DFT results

| Compound | Space group | System | Theory | Remark | Result | experiment |
|---|---|---|---|---|---|---|
| perovskite potassium cobalt fluoride | - | - | DFT (PBE) | - | electronic dielectric constant 3.01 | electronic permittivity 2.25 (cubic perovskite) |
| beta-potassium hexafluoroaluminate | - | - | vdW-DF2 | - | enthalpy of formation -3.48 eV per atom | K3AlF6 (tetragonal, I41/a): formation enthalpy -3326.3 kJ/mol, or -3.4475 eV/atom (298 K) |
| rocksalt potassium iodide | - | geometry: r2SCAN-rVV10 | CAM-B3LYP | - | calculated VBM–CBM gap 7.73 eV | band gap 6.1 eV |
| bismuth oxyselenide | I4/mmm | - | optB88-vdW | - | cell length a 3.922 Å; cell parameter along the c axis 12.368 Å | a = 3.88, c = 12.16 Å (tetragonal layered) |
| L12 scandium trialuminide | - | - | DFT (LDA) | - | elastic constant C$_{33}$ 200 GPa; elastic constant C$_{44}$ 80.1 GPa; elastic constant C$_{66}$ 80.1 GPa | - |
| zero-dimensional perovskite tetracesium lead hexabromide | R$\bar{3}$c | geometry: r2SCAN-rVV10 | B3LYP | - | calculated direct gap E$_g$^dir 5.14 eV | optical gap 3.94 eV (single crystal, 295 K, optical absorption) |
| C14 HfMn2 | P63/mmc | - | revTPSS | - | enthalpy of formation -0.27 eV per atom | formation enthalpy -61 kJ/mol (give or take 0.021, by direct synthesis calorimetry) |
| rock-salt KBr | Fm-3m | - | HSE06+D3 | of the electrons alone, at long wavelengths | real part of the refractive index 1.58; birefringence 0.000 | refractive index 1.537 (extrapolated to infinite wavelength) |